DFT results

NaLuO2 (R-3m) by DFT (PBE) → volume 14 Å³ per atom
TiPt3S6Se2 (P3m1), -2.4% biaxial strain in the (0001) plane by GFN1-xTB (tight binding) → volume 17 Å³ per atom
orthorhombic perovskite magnesium metagermanate, -0.5% biaxial strain in the (001) plane by SevenNet-l3i5 (machine-learned potential) → volume 9 Å³ per atom [expt.: unstrained MgGeO3 (C2/c): volume = 10.88 Å³/atom (293 K, diffraction)]
Cr4ZrVC4 (C2/m) by PET-OMat-S (machine-learned potential) → volume 11 Å³ per atom
Hg2ZnTe3 (Imm2), -2.25% uniaxial strain along [100] by DFT (r2SCAN) → volume 33 Å³ per atom
FePdNi2 (R3m), -1% uniaxial strain along [0001] by EAM (force field) → volume 12 Å³ per atom
Hf2CrCN2 (I4/mmm) by DFT (PBEsol) (remark: not the ground state) → volume 11 Å³ per atom
Sr2CaHf3O9 (P4/mmm) by DFT (r2SCAN) → volume 14 Å³ per atom
GaAl4PAs4 (R3m), +1% biaxial strain in the (0001) plane by GFN1-xTB (tight binding) → volume 22 Å³ per atom
Li2Ag4ZnPb (R-3m), -3.6% biaxial strain in the (0001) plane by DFT (PBE) → volume 17 Å³ per atom
FePd (Pm-3m) by DFT (PBEsol) (remark: not the ground state) → volume 14 Å³ per atom
Co3PtPd8Ni4 (R3m), at 8 GPa by CHGNet 0.3.0 (machine-learned potential) → volume 13 Å³ per atom